First-principles data

compound & symmetry & case & method & volume per atom [Å3/atom] & expt. \\
\hline
wurtzite HgSe & P63mc & - & DFT-PBE & 30.9 & HgSe (F-43m): volume 28.07 Å³/atom (diffraction) \\
Nd2NiO4 & I4/mmm & (110)-plane biaxial strain: -2% & PET-OMat-S (machine-learned potential) & 13.5 & unstrained Nd2NiO4 (I4/mmm): volume 12.96 Å³/atom (diffraction) \\